r2SCAN+rVV10 gives orthorhombic Ce4B2C3N (Amm2, No. 38) a magnetic moment of 0.0 μB/atom. Measurements on Ba2BiNbO6 (double perovskite, R-3) find a smallest direct gap of 3.24 eV (film, UV-vis transmission and reflection). hybrid DFT (HSE06) predicts that cubic Ba2BiNbO6 (barium bismuth niobium oxide) (Fm-3m, No. 225) has a theoretical least direct gap of 3.25 eV. r2SCAN+rVV10 predicts that the (010) surface plane of orthorhombic TlPb2O2Br (Cmcm, No. 63) has a semilocal ionisation energy of 4.73 eV and a semilocal electron affinity of 2.38 eV. DFT (PBEsol) gives Pb in Ir at 675 °C and −0.5 GPa (remark: positive pressure is hydrostatic tension) a solute-vacancy binding energy of 0.809 eV, a solute's relaxation volume of 7.14 Å³ and an attempt frequency of 1.91 THz. VASP (PBEsol) predicts that as-grown Ge:Ga (Ga concentration 10^20.2 cm⁻³, growth at 875 °C) has a log10 of the holes per cm³ of 20.20 and a supersaturation of -0.611 eV. DFT-LDA gives tetragonal Cu3Te2 (copper telluride) (P4/nmm, No. 129) (compare: elements) a volume in LDA of 18.18 Å³ per atom and a formation energy in LDA of 0.000 eV per atom. embedded-cluster CASCI(3,5) on r2SCAN orbitals gives Cr(III)-doped Rb2NaGaF6 pressurized to 4 GPa a ²E level of 1.966 eV, a ⁴T2 absorption of 1.800 eV, a Stokes shift of ⁴T2 of 0.326 eV and an emission energy of 1.474 eV. VASP (PBEsol) gives as-grown Si:Ga (Ga concentration 10^16.2 cm⁻³, growth at 450 °C) a log10 of the holes per cm³ of 16.34 and an acceptor level of 0.0362 eV. When PtSn (P63/mmc) is measured, the volume is 19.91 Å³/atom (diffraction). DFT (PBE) gives NiAs-type PtSn (P63/mmc, No. 194) a volume of 21 Å³/atom. hybrid DFT (HSE06) gives monoclinic Y2PoO2 (C2/c, No. 15) a volume of 20 Å³/atom. hybrid DFT (HSE06) predicts that BaMg2Bi2 (P-3m1) has a theoretical band gap of 1.1 eV. DFT (r2SCAN) predicts that a H interstitial defect (H_i) in hexagonal MgCN2 (P63/mmc, No. 194) has a binding energy of one added H atom of -2.35 eV, a volume that one added H atom takes up of 2.2 Å³ and a change of the cell's net moment with one H atom added of 1 μB. HSE06+D3 gives trigonal Li4B3N3Te2 (P321, No. 150) a theoretical least direct gap of 3.49 eV, a density of 3.31 g/cm³ and an energy above competing phases of 78 meV/atom. optB86b-vdW predicts that rhombohedral Te2SeI2 (R-3m, No. 166) has a density of 5.81 g/cm³ and a states at Fermi level of 0.798 per eV per atom. an optimally tuned hybrid (PBE-based, with a spin-orbit correction) predicts that tetragonal Zn2Ga2S5 (zinc gallium sulfide) (P-4, No. 81) has a theoretical excess of the least direct gap over the band gap, by the optimally tuned hybrid of 0.00 eV. As measured, SrHfO3 (Pnma) has a band gap of 6.1 eV (film, spectroscopic ellipsometry). hybrid DFT (HSE06) gives orthorhombic perovskite SrHfO3 (Pnma, No. 62) a theoretical least direct gap of 5.85 eV. DFT (r2SCAN) gives the (001) surface plane of monoclinic WB3 (tungsten boride) (C2/m, No. 12) a surface energy of 2.2 J/m2. r2SCAN+rVV10 predicts that cubic ThTeS (P213, No. 198) has a density of 6.92 g/cm³ and a cohesive energy of 5.81 eV/atom. DFT (r2SCAN) predicts that tetragonal SrLaSb (strontium lanthanum antimonide) (I4/mmm, No. 139) (remark: the magnetic order is undecided) has a largest atomic moment of 0.30 μB, a magnetisation of 0.06 T, a size of the spin polarisation at Fermi level of 20 % and a lead of parallel spins over the best other order of 0.0 meV per magnetic atom. an optimally tuned hybrid (PBE-based, with a spin-orbit correction) predicts that trigonal Y2CF2 (P-3m1, No. 164) has a theoretical excess of the least direct gap over the band gap, by the optimally tuned hybrid of 0.17 eV. DFT (r2SCAN) predicts that high-temperature monoclinic BiPO4 has a mean surface energy of the equilibrium shape of 0.53 J/m², a share of the equilibrium shape on its main form of face of 36 %, a flatness of the equilibrium shape of 1, an elongation of the equilibrium shape of 1.45, a sphericity of the equilibrium shape of 0.85 and a formation energy of a 5 nm particle of -2.028 eV per atom. DFT (r2SCAN) gives orthorhombic Ba-Au-Ga compound BaAuGa (Pnma, No. 62) a magnetic moment of 0.0 μB/atom. r2SCAN hyperfine tensors in a cluster-correlation expansion (single nuclei) predicts that the NV⁻ defect in diamond containing 2.4% carbon-13 and strained by (−1, −1, 0)% has a Ramsey time T2* of 0.474 µs. DFT (r2SCAN) predicts that orthorhombic NaVO2(OH)2 (Pbcn, No. 60) has a volume of 11 Å³/atom. rev-vdW-DF2 gives the (001) surface plane of tetragonal Na2Tl2OBr2 (I4/mmm, No. 139) a surface energy of 0.1 J/m2. HSE (32% exact exchange) predicts that Sn in Al34Ga12In2N48 has an energy over the unstrained binaries of 31 meV per cation. hybrid DFT (HSE06) predicts that tetragonal Bi2ScO4Br (P4/mmm, No. 123) has a theoretical band gap of 2.6 eV. DFT (PBE) predicts that trigonal Ba-Lu-Rh compound BaLu2Rh6 (P-3m1, No. 164) has a magnetic moment of 0.0 μB/atom. DFT (r2SCAN) gives tetragonal LaCuGaGe2 (lanthanum copper gallium germanide) (I4mm, No. 107) a magnetic moment of 0.0 μB/atom. DFT (r2SCAN) gives tetragonal Dy-Mo-Ga compound DyMo2Ga4 (I4/mmm, No. 139) a formation energy of -0.4 eV/atom. r2SCAN+rVV10 gives monoclinic CrUO5(SO4) (P21/c, No. 14) a formation energy of -2.1 eV/atom. B3LYP predicts that orthorhombic CuZn2AlS4 (copper zinc aluminum sulfide) (Pnma, No. 62) has a formation energy of -1.0 eV/atom.